formula; symmetry; theory; remark; result; observed
monoclinic HfO₂; P2₁/c, No. 14; LAK; -; computed smallest valence-to-conduction band gap at the same k-point 4.820 eV; smallest direct gap 5.61 eV (monoclinic, powder, 300 K, diffuse reflectance)
Pb₆STe₅; C2/m, No. 12; hybrid DFT (HSE06); doubtful; mh* (harmonic average over directions) 0.118 m₀; -
CdO; F-43m; DFT (PBEsol); -; highest Γ-point phonon frequency of the simulation cell 456.5 cm^-1; -
AgCd₂InS₄; I4̄2m, No. 121; DFT (PBEsol); -; compression modulus 62 GPa; -